{"formula": "delafossite silver indium oxide", "case": "substitutional Re impurity at the In site, 1 in 7", "xc": "r2SCAN meta-GGA", "lattice constant a [Å]": 3.276, "lattice constant c [Å]": 19.08, "mean distance from the doped site to its 6 nearest neighbours [Å]": 2.039, "change in volume per atom [%]": 0.222}
{"formula": "orthorhombic Mn3Fe5", "sg": "Pmm2", "xc": "DFT (PBEsol)", "remark": "doubtful", "lattice constant a [Å]": 2.437, "lattice constant b [Å]": 3.879, "lattice constant c [Å]": 8.482, "density [g/cm³]": 9.198, "mean distance to the nearest neighbour [Å]": 2.393, "mean distance from Fe to its 12 nearest neighbours [Å]": 2.417}
{"formula": "V3Co", "sg": "Pm-3n", "case": "Bi substituting for V, 1 in 24", "xc": "r2SCAN meta-GGA", "lattice constant a [Å]": 4.655, "mean distance from the doped site to its 14 nearest neighbours [Å]": 2.788, "change in volume per atom [%]": 2.578}
{"formula": "zircon-type yttrium orthovanadate", "case": "substitutional P impurity at the vanadium site, 1 in 6", "xc": "r2SCAN meta-GGA", "lattice constant a [Å]": 7.097, "lattice constant c [Å]": 6.252, "mean distance from the doped site to its 4 nearest neighbours [Å]": 1.549, "change in volume per atom [%]": -1.621}
{"formula": "thortveitite-type indium disilicate", "xc": "HSE06 hybrid DFT", "lattice constant a [Å]": 6.635, "lattice constant b [Å]": 8.642, "lattice constant c [Å]": 4.715, "experiment": "a = 6.626, b = 8.604, c = 4.707 Å (single crystal, 300 K, single-crystal X-ray diffraction, on the paper's own axes)"}
{"formula": "LuTi2Ir2", "sg": "Fmmm", "xc": "DFT (PBEsol)", "lattice constant a [Å]": 5.884, "lattice constant b [Å]": 5.890, "lattice constant c [Å]": 10.66, "density [g/cm³]": 11.78, "mean distance to the nearest neighbour [Å]": 2.648, "mean distance from Lu to its 16 nearest neighbours [Å]": 3.292}
{"formula": "monoclinic ZrMnIr", "sg": "C2/m", "xc": "DFT (PBEsol)", "lattice constant a [Å]": 8.674, "lattice constant b [Å]": 5.301, "lattice constant c [Å]": 4.863}
{"formula": "hexagonal Sr3BSbO3", "sg": "P63/mmc", "case": "substitutional Bi impurity at the Sb site, 1 in 6", "xc": "r2SCAN meta-GGA", "lattice constant a [Å]": 5.348, "lattice constant c [Å]": 13.70, "mean distance from the doped site to its 8 nearest neighbours [Å]": 3.456, "change in volume per atom [%]": 0.344}
{"formula": "orthorhombic Ga4NP3", "sg": "Pmm2", "case": "substitutional Te impurity at the P site (site 2 of 2), 1 in 12", "xc": "r2SCAN meta-GGA", "lattice constant a [Å]": 3.743, "lattice constant b [Å]": 7.518, "lattice constant c [Å]": 5.176, "mean distance from the doped site to its 4 nearest neighbours [Å]": 2.655, "change in volume per atom [%]": 2.771}
{"formula": "tetragonal AuCu2", "sg": "I4/mmm", "case": "substitutional Ag impurity at the Au site, 11.1% Ag", "xc": "r2SCAN meta-GGA", "lattice constant a [Å]": 3.065, "lattice constant c [Å]": 8.628, "mean distance from the doped site to its 14 nearest neighbours [Å]": 2.789, "change in volume per atom [%]": -0.160}
{"formula": "orthorhombic germanium diselenide", "sg": "Fdd2", "xc": "r2SCAN meta-GGA", "lattice constant a [Å]": 8.411, "lattice constant b [Å]": 8.420, "lattice constant c [Å]": 9.540, "density [g/cm³]": 4.534, "mean distance to the nearest neighbour [Å]": 2.372, "mean distance from Ge to its 4 nearest neighbours [Å]": 2.372, "experiment": "GeSe2 (layered, α-GeS2 type, P21/c): density 4.39 g/cm³"}
{"formula": "wolframite-type gallium tantalate", "case": "substitutional Al impurity at the Ta site, 1 in 4", "xc": "r2SCAN meta-GGA", "lattice constant a [Å]": 4.513, "lattice constant b [Å]": 5.568, "lattice constant c [Å]": 4.975, "mean distance from the doped site to its 6 nearest neighbours [Å]": 1.913, "change in volume per atom [%]": -1.721}